First-principles data

With r2SCAN, we obtain for rhombohedral PtCd$_{4}$ (R-3m) (no spin) a cell volume per atom of 23.6 Å³ per atom.
With r2SCAN+rVV10, we obtain for Ti2Ni3Bi3 (P4/mmm) a cell volume per atom of 19.8 Å³ per atom.
With r2SCAN+rVV10, we obtain for NaBa2BiO (P4/mmm) a cell volume per atom of 28.9 Å³ per atom.
Calculations on orthorhombic CoInIrS$_{4}$ (Imma) with r2SCAN+rVV10 yield a cell volume per atom of 18.3 Å³ per atom.
In experiments on CuWO4 (P-1), the volume is 11.02 Å³/atom (diffraction). Calculations on monoclinic wolframite-type CuWO4 (P2/c) with r2SCAN+U+rVV10 yield a cell volume per atom of 10.8 Å³ per atom.
Calculations on Zn3InGaN4 (C2) with r2SCAN yield a cell volume per atom of 15.1 Å³ per atom.
Calculations on rhombohedral Zr$_{2}$O$_{4}$(CO$_{2}$) (R-3m) with r2SCAN+rVV10 yield a cell volume per atom of 13.4 Å³ per atom.
With r2SCAN, we obtain for triclinic PtSiO$_{4}$ (P-1) a cell volume per atom of 12.4 Å³ per atom.
With r2SCAN, we obtain for BaPt5In2 (Pnma) a cell volume per atom of 20.6 Å³ per atom.
With r2SCAN+rVV10, we obtain for monoclinic Sc$_{2}$Sn$_{2}$O$_{5}$ (C2/c) a cell volume per atom of 15.4 Å³ per atom.
With HSE06, we obtain for rhombohedral NaOsO$_{3}$ (R-3) a cell volume per atom of 12.6 Å³ per atom.
Calculations on monoclinic BaMgSn$_{2}$Se$_{6}$ (C2/c) with r2SCAN+rVV10 yield a cell volume per atom of 29.3 Å³ per atom.